compound & symmetry & case & expt. & functional & remark & result \\
\hline
Pb$_5$GeSi$_2$ & Cm & keeping the Sn$_5$GeSi$_2$ lattice & - & PBEsol & - & average DOS within approximately ±0.2 eV of the Fermi level 0.135 states/eV per atom \\
NiCoGe$_2$ & P2$_1$ & keeping the CoPdGe$_2$ lattice & - & LDA & - & average DOS within approximately ±0.2 eV of the Fermi level 0.547 states/eV per atom \\
CuCaP & P6$_3$/mmc & - & - & PBEsol & doubtful: the average over energy may be far from the value at the Fermi level itself, and can even change the other way & average DOS within approximately ±0.2 eV of the Fermi level 0.100 states/eV per atom \\
Cd$_6$SSe$_5$ & P3m1 & - & - & PET-MAD-S 1.6 (machine-learned potential) & - & mean atomic volume 28 Å^3/atom \\
Zn$_2$Mg$_2$S$_3$Se & P3m1 & -1.6% (0001) biaxial strain & - & SevenNet-l3i5+D3(BJ) (machine-learned potential) & - & energy difference ΔE with respect to the unstrained lattice 3.849 meV per atom; mean biaxial stress (tension positive) -1.808 GPa \\
InAlP2 & P-4m2 & +1% uniaxial strain along [110], other dimensions held & Al0.5In0.5P (alloy, F-43m): smallest direct gap = 2.61 eV (film, 6e+17 carriers per cm³, p-type cladding layer in laser structure, photoreflectance) & GW (G0W0@PBE) & - & calculated VBM–CBM gap 2.2 eV \\
Zn$_3$MgS$_2$Se$_2$ & P3m1 & ε = +3% along [1$\bar{1}$00], all other strain components zero & - & PBEsol & - & hole conductivity effective mass (directional harmonic mean) 0.403 m_e; energy difference ΔE with respect to the unstrained lattice 5.590 meV per atom; σ (uniaxial, tension positive) 2.879 GPa \\
Sc$_5$C$_3$N & P6$_3$mc & at 3 gigapascals & - & PBEsol & - & ΔV/V$_0$ -2.274 % \\
Zr3Cu4Ge2 & P-62m & +2% uniaxial strain along [1-100], other dimensions held & - & PBEsol & - & average DOS within approximately ±0.2 eV of the Fermi level 0.384 states/eV per atom; energy difference ΔE with respect to the unstrained lattice 3.986 meV per atom; σ (uniaxial, tension positive) 4.335 GPa \\
FeSe & P6$_3$/mmc & at 3 gigapascals & - & WC & doubtful; without LO-TO splitting & maximum zone-center phonon frequency (no LO-TO splitting) 224 cm⁻¹ \\
Zr$_2$SSe$_2$Te & - & freestanding sheet, in-plane strain: -1%, biaxial & - & r²SCAN & doubtful & WF 5.1 eV \\
4H-Ge & P63/mmc & -1.5% biaxial strain in the (10-10) plane & unstrained Ge (Fd-3m): volume = 22.64 Å³/atom (298 K, diffraction) & r²SCAN & - & mean atomic volume 22 Å^3/atom \\
NbVTa$_2$O$_{10}$ & Amm2 & at 5 gigapascals & - & PBE0 & - & calculated VBM–CBM gap 4.1 eV \\
Zr$_2$CaSrO$_6$ & Imm2 & - & - & PBE & - & conduction-band effective mass 0.74 m_e \\
simple cubic Sb & - & at 3 gigapascals & - & LDA & doubtful & average DOS within approximately ±0.2 eV of the Fermi level 0.476 states/eV per atom \\
Hg2Mg4Se3Te3 & P3m1 & - & - & PET-MAD-S 1.6 (machine-learned potential) & - & lowest zone-center optical phonon frequency (negative if imaginary) 16.89 cm⁻¹ \\
ZnTlY$_3$P$_4$ & P$\bar{4}$3m & - & - & r²SCAN & - & mean atomic volume 30 Å^3/atom \\
VNb$_3$O$_8$ & C222 & - & - & SevenNet-0 (machine-learned potential) & doubtful: it relaxed to a cell whose proportions differ from the given one's by over 8%; without LO-TO splitting & maximum zone-center phonon frequency (no LO-TO splitting) 595 cm⁻¹ \\
fcc Pt & - & - & volume = 15.09 Å³/atom (diffraction) & EAM (force field) & - & mean atomic volume 15 Å^3/atom \\
TaSi & Cmmm & - & - & PBEsol & - & mean atomic volume 15 Å^3/atom \\
MgCd$_2$Se$_3$ & I$\bar{4}$m2 & - & - & PET-OMAD-S (machine-learned potential) & - & lowest zone-center optical phonon frequency (negative if imaginary) 39.01 cm⁻¹ \\
In$_3$B$_5$N$_8$ & P3m1 & - & - & PBE+rVV10L & - & average DOS within approximately ±0.4 eV of the Fermi level 0.254 states/eV per atom \\
Ni$_6$FeCu & Cmmm & - & - & SevenNet-0 (machine-learned potential) & - & E$_{form}$ 0.0 eV atom⁻¹ \\
Ta$_2$YLaO$_8$ & C2 & - & - & PBEsol & - & lowest zone-center optical phonon frequency (negative if imaginary) 109.7 cm⁻¹ \\
SnSiO$_4$ & C222$_1$ & - & - & PBE & - & mean atomic volume 18 Å^3/atom \\
InBCO & - & freestanding sheet & - & PBEsol & doubtful & ionisation energy 7.4 eV \\
SnCdSe$_2$ & P$\bar{6}$m2 & - & - & PBEsol & - & mean atomic volume 29 Å^3/atom \\
GeS & - & freestanding sheet, keeping the GeSe lattice & - & PBEsol & - & hole conductivity effective mass (directional harmonic mean) 0.321 m_e \\
Ru$_2$ThSi$_2$ & I4/mmm & - & - & PET-OMat-S (machine-learned potential) & - & E$_{form}$ -0.9 eV atom⁻¹ \\
Zn$_2$STe & P$\bar{4}$m2 & -2% (001) biaxial strain & - & PBE & doubtful & relative permittivity ε$_r$ (electronic contribution, averaged over directions) 7.726 \\
NbBiBa$_2$O$_6$ & P4/mmm & keeping the Sr$_2$BiNbO$_6$ lattice & - & WC & - & average DOS within approximately ±0.2 eV of the Fermi level 0.121 states/eV per atom \\
Sc5InN6 & P2/m & +2% uniaxial strain along [010] & - & PW91 & - & conduction-band effective mass 0.30 m_e \\